Calculated properties

TaHfCN in P4/mmm, No. 123
functional: SCAN
remark: doubtful: it includes the strain energy of another functional's geometry
formation energy: -1.24 eV per atom

MoP in P-6m2, No. 187, under 6 GPa
functional: PET-OMAD-S (machine-learned potential)
bulk modulus: 247 GPa
expt.: MoP (WC-type hexagonal, P-6m2): bulk modulus = 213 GPa (powder, 300 K, high-pressure synchrotron XRD)

Zr2Si in I4/mcm, No. 140
functional: r2SCAN
resistivity from phonons at 300 K (in the basal plane): 31.66 μΩ cm
resistivity from phonons at 300 K (along c): 11.99 μΩ cm
electron-phonon coupling constant λ: 0.230
electrons' mean free path at 300 K: 9.861 nm
expt.: resistivity = 49.4 μΩ cm (tetragonal)

layered LiRhO2 in R-3m
functional: HSE06@PBE
calculated band gap: 3.28 eV

AlGaInSb3 in Imm2, No. 44
functional: PET-OMAD-S (machine-learned potential)
elastic Debye temperature: 226.1 K

rock-salt CaO in Fm-3m, No. 225, under 10 GPa
functional: GW (G₀W₀@PBE)
calculated band gap: 5.89 eV
expt.: CaO (Fm-3m) at ambient pressure: optical gap = 6.9 eV (at an unstated temperature)

B2NP in I-42d, No. 122
functional: rVV10
electron effective mass: 0.36 electron masses

C in Fd-3m, +1.6% biaxial strain in the (001) plane
functional: r2SCAN
electron effective mass: 0.38 electron masses
expt.: unstrained C (diamond, Fd-3m): electron mass = 0.386 m_e (single crystal, conductivity, time-resolved cyclotron resonance)

NaI in Fm-3m
functional: LDA
volume: 30.8 Å³ per atom
expt.: volume = 33.90 Å³/atom (diffraction)

GaAlN2 in R-3m
functional: PET-MAD-S 1.6 (machine-learned potential)
volume: 8.8 Å³ per atom

TaGa3 in Pm-3m
functional: rSCAN
remark: doubtful
mean Fermi velocity: 5.331 10⁵ m/s

IrAl3 in P63/mmc
functional: PBE
remark: doubtful: it includes the strain energy of another functional's geometry
formation energy: -0.66 eV per atom

B1 CsCl
functional: PBE
formation energy: -2.02 eV per atom
expt.: CsCl (Pm-3m): formation enthalpy = -442.9 kJ/mol, or -2.295 eV/atom (compiled standard enthalpy)

AlBN2 in P-4m2
functional: HSE06@PBE
calculated smallest direct gap: 4.517 eV

γ-TiAl in P4/mmm, +3% biaxial strain in the (001) plane, other dimensions held
functional: r2SCAN
density of states within about 0.2 eV of the Fermi level: 0.836 states/eV per atom
mean Fermi velocity: 3.955 10⁵ m/s
Drude plasma energy (mean over directions): 4.809 eV
Drude plasma energy (in the basal plane): 4.998 eV
Drude plasma energy (along c): 4.406 eV
resistivity times mean free path, ρλ (mean over directions): 9.410 10⁻¹⁶ Ω m²

hexagonal Li3P, +2% (0001) biaxial strain
functional: PBEsol+D3
energy relative to the unstrained cell: 4.432 meV/atom
mean in-plane stress, positive in tension: 2.431 GPa

B2 CuPd, -1% uniaxial deformation along [110]
functional: PBEsol
remark: doubtful
density of states within about 0.2 eV of the Fermi level: 0.718 states/eV per atom

hcp Zn, under 5 GPa
functional: r2SCAN
volume: 13.6 Å³ per atom
expt.: Zn (P63/mmc) at ambient pressure: volume = 15.21 Å³/atom (diffraction)

B1 NaBr, +3% (111) biaxial strain
functional: PET-MAD-S 1.6 (machine-learned potential)
energy relative to the unstrained cell: 5.585 meV/atom
mean in-plane stress, positive in tension: 1.070 GPa

Al2CuIr in P4/mmm, No. 123
functional: LDA+SOC
density of states within about 0.2 eV of the Fermi level: 0.275 states/eV per atom

MoSi2-type Al2Os
functional: PBEsol
bulk modulus: 202 GPa

HfLu2B6 in R-3m, No. 166
functional: PBEsol
formation energy: -0.86 eV per atom

rock-salt YS
functional: PET-OMAD-S (machine-learned potential)
volume: 20.3 Å³ per atom
expt.: volume = 20.65 Å³/atom (diffraction)

ScAlP2 in P3m1
functional: PBEsol
formation energy: -0.68 eV per atom